compound & space group & system & experiment & theory & atomic volume [Å³ per atom] \\
\hline
BaSr2Ti2O7 & I4/mmm & no spin & - & r²SCAN & 13.3 \\
YAsTe & Pnma, #62 & - & - & r²SCAN & 25.5 \\
BaRuC2N2 & P2_1/m, #11 & - & - & r²SCAN & 20.9 \\
AlRb3F6 & C2/m, #12 & - & - & r²SCAN & 17.3 \\
NaGeIrO5 & C2/c, #15 & - & - & r2SCAN+rVV10 & 11.8 \\
Li3Cu2ZnIn2 & I-4m2 & - & - & r²SCAN & 15.6 \\
SmOsAl4Ge2 & R-3m & - & - & r²SCAN & 19.5 \\
AlCoPu & P-62m, #189 & - & - & r²SCAN & 17.5 \\
TaGaSr2O6 & I4/m, #87 & - & volume = 12.27 Å³/atom (298 K, diffraction) & r²SCAN & 12.3 \\
NiMo & Pmma, #51 & - & - & r²SCAN & 12.9 \\
YbHCl & P4/nmm, #129 & - & - & r²SCAN & 16.2 \\
Si2O3Br2 & C2, #5 & - & - & rev-vdW-DF2 & 23.9 \\
WVKCl6 & P3, #143 & - & - & r2SCAN+U & 29.4 \\
PdHgBa2O4 & P4/mmm, #123 & - & - & r²SCAN & 19.4 \\
WLiNaCl6 & Pmmm, #47 & - & - & r2SCAN+rVV10 & 26.1 \\
Ga2HgO2Se2 & P2_1, #4 & - & - & r²SCAN & 19.8 \\